MoCrF6 (R-3); r²SCAN+U; atomic volume: 12.9 Å³/atom
AuIr3 (R-3m); r2SCAN meta-GGA; atomic volume: 15.0 Å³/atom
Zr4SiC2 (Cmcm); r2SCAN meta-GGA; atomic volume: 16.2 Å³/atom
NbTeSe (P3m1); vdW-DF3-opt2; atomic volume: 24.3 Å³/atom
Co12Fe5Tb2 (R-3m); r2SCAN meta-GGA; atomic volume: 12.9 Å³/atom
Pd2NbAl (Fm-3m); r2SCAN meta-GGA; atomic volume: 15.7 Å³/atom
Au2Ca5N4 (P4/ncc); r2SCAN meta-GGA; atomic volume: 18.8 Å³/atom
HfZrSeS5 (Pm); r²SCAN+D4; atomic volume: 21.5 Å³/atom
zinc-blende CdTe (F-43m); r²SCANh; atomic volume: 35.2 Å³/atom [expt.: volume = 34.01 Å³/atom (diffraction)]
Zn3Mo3N (Fd-3m); r2SCAN meta-GGA; atomic volume: 12.7 Å³/atom
Cu3TaSe3S (R3m); r2SCAN meta-GGA; atomic volume: 22.2 Å³/atom
VFeSbO6 (P42nm); r²SCANh; atomic volume: 10.5 Å³/atom